Calculated properties

r2SCAN+D3(BJ)+SOC predicts that tetragonal KZn2AlS4 (I-42m) (remark: doubtful) has a directionally averaged hole effective mass (harmonic mean) of 2.296 m0. r2SCAN+rVV10 gives NbRhNi4 (F-43m) a N(E) within ~0.4 eV of EF of 1.071 states/eV per atom. SevenNet-0 (machine-learned potential) predicts that trigonal Nb2CuCS2 (P3m1) (at 10 GPa) (remark: without LO-TO splitting) has a highest phonon wavenumber at q = 0 (without LO–TO splitting) of 460 1/cm. DFT (r2SCAN) gives monoclinic Mg2Cd2Zn2Se5S (C2) a V/N of 25.2 Å^3/atom. DFT (PBEsol) gives orthorhombic La5Si (Cmmm) a bulk modulus B0 of 39 GPa. DFT (PBEsol) gives Sc5YN6 (P2/m) a bulk modulus B0 of 203 GPa. DFT (r2SCAN) predicts that orthorhombic Cd2ThS4 (Cmmm) (on the lattice of Ca2ThS4) has a calculated E_gap of 0.68 eV. Measurements on MgMoN2 (P63/mmc) find a = 2.911, c = 10.55 Å (powder XRD). DFT (r2SCAN) gives rocksaline MgMoN2 a lattice parameter a of 2.911 angstrom, a c-axis lattice parameter of 10.52 angstrom, a density ρ of 6.379 g/cm³, a mean nearest-neighbor separation of 2.127 angstrom, a smallest first-neighbour distance of molybdenum of 2.120 angstrom and a maximum first-shell bond length around molybdenum of 2.120 angstrom. hybrid DFT (HSE06) gives monoclinic In2Ge2ScGaTe6 (C2) a V/N of 28.7 Å^3/atom. hybrid DFT (HSE06) predicts that tetragonal VRuTaO6 (P42nm) (remark: doubtful) has a calculated direct gap Eg,dir of 1.079 eV and a largest local magnetic moment (spin contribution) of 0.956 μ_B. r2SCAN+rVV10 gives trigonal K3HCl2 (P-3m1) an E_f of -1.61 eV per atom. DSH+SOC predicts that orthorhombic Ga2TaAsO8 (Cmmm) has a calculated direct gap Eg,dir of 4.164 eV. rev-vdW-DF2 gives cubic W2ZnO4 (Fd-3m) (-2.25% biaxial strain in the (111) plane) a N(E) within ~0.4 eV of EF of 0.422 states/eV per atom. DFT (r2SCAN) gives wurtzite InSb (+4.5% shear strain between [0001] and [1-100]) a mean nearest-neighbor separation of 2.828 angstrom, a smallest first-neighbour distance of antimony of 2.826 angstrom and a maximum first-shell bond length around antimony of 2.850 angstrom. hybrid DFT (HSE06) predicts that ZrAu3 (P63/mmc) (remark: without LO-TO splitting) has a highest phonon wavenumber at q = 0 (without LO–TO splitting) of 168 1/cm. HSE12 predicts that Ag2AuTlTiO4 (P-42m) (remark: without LO-TO splitting) has a highest phonon wavenumber at q = 0 (without LO–TO splitting) of 671 1/cm. rSCAN gives tetragonal ZrCu6Al (P4/mmm) (remark: doubtful: it includes the strain energy of another functional's geometry) an E_f of -0.06 eV per atom. PET-OMAD-S (machine-learned potential) predicts that LuPtSi (Pnma) (remark: without LO-TO splitting) has a highest phonon wavenumber at q = 0 (without LO–TO splitting) of 328 1/cm. hybrid DFT (HSE06) gives triclinic BaSbO3 (P-1) a bulk modulus B0 of 137 GPa. DD-RSH-CAM predicts that orthorhombic Ga3Al3P4Sb2 (Pmm2) has a calculated E_gap of 1.40 eV. DFT (PBEsol) predicts that trigonal In6NP5 (P3m1) has an E_f of -0.08 eV per atom. HSEsol predicts that trigonal CaMg5Sb4 (P-3m1) has a calculated E_gap of 0.78 eV. DFT (r2SCAN) gives CaO (+1.6% biaxial strain in the (111) plane) a strain energy per atom of 5.317 meV atom⁻¹ and an average in-plane stress (tensile positive) of 3.786 GPa. PET-MAD-S 1.6 (machine-learned potential) gives TiAgCu4 (F-43m) (remark: without LO-TO splitting) a highest phonon wavenumber at q = 0 (without LO–TO splitting) of 361 1/cm.